DFT results

crystal & symmetry & theory & volume [Å³/atom] & experiment \\
\hline
rhombohedral Nb$_2$CrFe$_3$ & R-3m & PET-OMat-S (machine-learned potential) & 13.2 & - \\
monoclinic distrontium diphosphate & C2/m & HSE06 & 14.8 & Sr2P2O7 (Pna21): volume 14.42 Å³/atom (diffraction) \\
tetragonal Hf$_4$CuZn & P4/mcc & PET-OMat-S (machine-learned potential) & 19.0 & - \\
In2S3 & R-3c & r2SCAN & 22.3 & volume 21.83 Å³/atom (diffraction) \\
Ag8Zn2Ga & C2/m & PBEsol & 16.1 & - \\
Mn3CrCo4Ge4 & C2/m & PBEsol & 11.8 & - \\
orthorhombic ordered In$_{0.2}$Ga$_{0.8}$Sb & Imm2 & PET-OMAD-S (machine-learned potential) & 29.7 & - \\
InP & P63/mmc & PET-OMat-S (machine-learned potential) & 21.6 & InP (F-43m): volume 25.03 Å³/atom (diffraction) \\